Computed values

When ordered In0.5Ga0.5N [I-42d, tetragonal] (ε_biax = -1% in the (001) plane) is calculated with r2SCAN0, the computed VBM–CBM gap is 2.4 eV. Experiment gives In0.5Ga0.5N (alloy, wurtzite, P63mc) a band gap of 1.75 eV (film, 295 K, optical absorption).
When TiSnPtSe6 [P312, trigonal] (at 6 GPa) is calculated with optB88-vdW (remark: without LO-TO splitting), the highest optical phonon frequency at Γ is 237 cm-1.
When CaCuGa2Ge [I4mm, tetragonal] is calculated with r2SCAN-L, the mean atomic volume is 18 A^3/atom.
We ran DFT (PBEsol) on BaLaCu4 [P6/mmm, hexagonal] and found that its mean atomic volume is 22 A^3/atom.
We ran DFT (PBEsol) on Be2CdZn2Te5 [I-4m2, tetragonal] and found that its bulk elastic modulus is 52 GPa.
We ran DFT (PBEsol) on Ba2TlTaO6 [Fm-3m, cubic] (ε_[001] = +1.6%, uniaxial) (remark: without LO-TO splitting) and found that its highest optical phonon frequency at Γ is 796 cm-1.
We ran DFT-LDA on K2CuCl [Cmcm, orthorhombic] and found that its enthalpy of formation is -0.9 eV per atom.
When Ta4Pt [Fmmm] is calculated with r2SCAN meta-GGA, the electronic DOS in a window of about ±0.4 eV centered on the Fermi energy is 0.950 states/eV per atom and the highest Gamma-point phonon wavenumber of the calculated cell is 192.0 cm-1.
When LaMoN3 [Pmc2_1, orthorhombic] (ε_[010] = +0.8%, uniaxial) is calculated with DD-RSH-CAM+SOC, the computed VBM–CBM gap is 1.7 eV.
We ran DFT (PBEsol) on GdGa3O6 [R3] (+1.2% uniaxial strain along [0001]) and found that its avg. transverse strain εT is -0.255 %.
We ran PET-OMAD-S (machine-learned potential) on HfW2TiO8 [Cmmm, orthorhombic] and found that its Hill shear modulus is 105.0 GPa, its polycrystalline Young's modulus (Hill) is 276.1 GPa, its VRH Poisson's ratio is 0.315, its aggregate compressional wave velocity VP is 6.617 km/s, its polycrystalline shear wave velocity is 3.441 km/s and its Debye temperature from elastic wave velocities is 511.4 K.
When VMo2N3 [R32, rhombohedral] is calculated with DFT-LDA, the bulk elastic modulus is 394 GPa.